Formula & Symmetry & Case & experiment & Method & Result \\
\hline
ScVO4 & Cmcm & - & ScVO4 (zircon, I41/amd): bulk modulus 178 GPa (300 K, high-pressure powder XRD) & PET-MAD-S 1.6+D3(BJ) (machine-learned potential) & bulk modulus K 89 GPa \\
YTiAu2Ge2 & P3m1 & - & - & DFT-HSE06 & calculated energy gap 0.00 eV \\
C15 LaMg$_{2}$ & Fd$\bar{3}$m & - & band gap 0 eV (C15, a metal, no gap) & DFT-HSE06 & calculated energy gap 0.00 eV \\
BeIn$_{2}$SnAs$_{2}$P$_{2}$ & C2 & under 2 GPa & - & DFT-PBEsol & calculated energy gap 0.60 eV \\